DFT results

formula; symmetry; system; functional; remark; result; expt.
CdLuNi4; F-43m, #216; -; r2SCAN meta-GGA; -; formation energy -0.34 eV/atom; -
GdPtSi; P-6m2, #187; -; r2SCAN meta-GGA; -; theoretical band gap 0.00 eV; -
As2NaO8Pa; I-4, #82; -; r2SCAN meta-GGA; -; net magnetic moment 0.00 μB/atom; -
C2CaN2Pt; P21/m, #11; -; r2SCAN meta-GGA; -; net magnetic moment 0.00 μB/atom; -
CdFr2Po4Sn; C2, #5; -; r2SCAN+rVV10, harmonic; -; "lowest optical phonon at Γ (negative if imaginary) by r2SCAN 17 cm⁻¹; highest phonon at Γ without the LO shift by r2SCAN 167 cm⁻¹; lowest phonon among the waves that double the cell (negative if imaginary) by r2SCAN 7 cm⁻¹; most imaginary phonon (negative, or 0 if there is none) by r2SCAN 0 cm⁻¹; top of the phonon spectrum by r2SCAN 170 cm⁻¹; mean phonon frequency by r2SCAN 67 cm⁻¹"; -
Cs2Cu2Se4Sn; C222, #21; -; HSE06 hybrid DFT; -; net magnetic moment 0.00 μB/atom; -
LiOH·3H2O; P1, #1; -; r2SCAN+rVV10; -; formation energy -1.19 eV/atom; -
CrO8SbV2; C2/m, #12; -; r2SCAN+U; -; "largest atomic moment 2.42 μB; magnetisation 0.47 T; lead of parallel spins over the best other order 13 meV per magnetic atom"; -
demicheleite-(Cl) (BiClS); -; -; rev-vdW-DF2; -; formation energy -0.77 eV/atom; formation enthalpy -208 kJ/mol (give or take 0.023, at 298 K, from decomposition pressures)
Cs2Ag2TiS4; P42/mcm; -; r2SCAN+rVV10; -; volume 27.2 Å³/atom; volume 27.35 Å³/atom (153 K, diffraction)
Ni3O6Sr; C2/m, #12; -; r2SCAN meta-GGA; -; "largest atomic moment 1.60 μB; magnetisation 0.00 T; lead of parallel spins over the best other order -7.6 meV per magnetic atom"; -
N2NiSi; I212121, #24; -; r2SCAN meta-GGA; -; volume 9.9 Å³/atom; -
CsLuCdTe3; Cmcm; -; HSE06 hybrid DFT; -; "theoretical least direct gap 2.31 eV; density 5.86 g/cm³; energy above competing phases -8 meV/atom"; density 6.106 g/cm³ (orthorhombic, X-ray density)
Gd2Sb4Zn; P-4m2, #115; -; r2SCAN meta-GGA; -; "shear modulus 32 GPa; Young's modulus 82 GPa"; -
Co8Fe5Ga3; Pm-3m, #221; -; r2SCAN meta-GGA; -; theoretical band gap 0.00 eV; -
F2LiO2Os; Pnc2, #30; -; r2SCAN meta-GGA; -; "largest atomic moment 1.03 μB; magnetisation 0.00 T; lead of parallel spins over the best other order -87 meV per magnetic atom"; -
B7C9La4; Pmm2, #25; -; DFT (PBE); -; "density 5.32 g/cm³; energy above competing phases 38 meV/atom; cohesive energy 6.93 eV/atom; states at Fermi level 0.21 per eV per atom"; -
Cu3Ni2Y; P6/mmm, #191; -; r2SCAN meta-GGA; -; net magnetic moment 0.00 μB/atom; -
FeMnO2; C2/m, #12; gap: HSE06, wavelength: 589, thickness: 500; r2SCAN+U with independent particles and HSE06's gap, where absorption reaches 1 per μm; by direct transitions alone, 1.40 eV above the indirect gap; photon energy at which absorption reaches 1 per μm 3.51 eV; -
BiIO3Rb4; P3m1, #156; -; r2SCANh; -; formation energy -1.49 eV/atom; -
Ba2TiReO6; Fm-3m; -; HSE06 hybrid DFT; -; "largest atomic moment 1.36 μB; magnetisation 0.00 T; lead of parallel spins over the best other order -128 meV per magnetic atom"; -
Pb2CdF6; P-62m; -; r2SCAN meta-GGA; -; net magnetic moment 0.00 μB/atom; -
Cl4FeLi; Pmn21, #31; -; DFT (PBE); -; net magnetic moment 0.00 μB/atom; -
B2CoLaNi; I-4m2, #119; -; r2SCAN meta-GGA; -; "shear modulus 82 GPa; Young's modulus 205 GPa"; -
CoMn3N; P-4m2, #115; -; DFT (PBE); -; net magnetic moment 0.00 μB/atom; -
ZrMoBr2Cl6; P2; -; r2SCAN+U+rVV10; -; lead of parallel spins over the best other order -1 meV per magnetic atom; -
O25P6Si5; R-3, #148; -; DD-r2SCANH; -; excess of the least direct gap over the band gap by DD-r2SCANH 0.00 eV; -
FeSe4Zn3; P-4m2, #115; -; HSE06 hybrid DFT; -; theoretical least direct gap 2.71 eV; -
HfIr4Ni2Ti; I4/mmm, #139; -; r2SCAN meta-GGA; -; volume 14.0 Å³/atom; -
Ni5PtTi2; Cmcm, #63; -; DFT (PBE); -; "density 9.73 g/cm³; energy above competing phases -19 meV/atom; cohesive energy 5.55 eV/atom; states at Fermi level 0.18 per eV per atom"; -
Ca2LaO6Ru; P21, #4; -; r2SCAN meta-GGA; -; theoretical least direct gap 1.55 eV; -
BMgNaO3; C2/c, #15; -; DFT (PBE); -; "density 2.84 g/cm³; energy above competing phases 7 meV/atom; cohesive energy 5.43 eV/atom"; -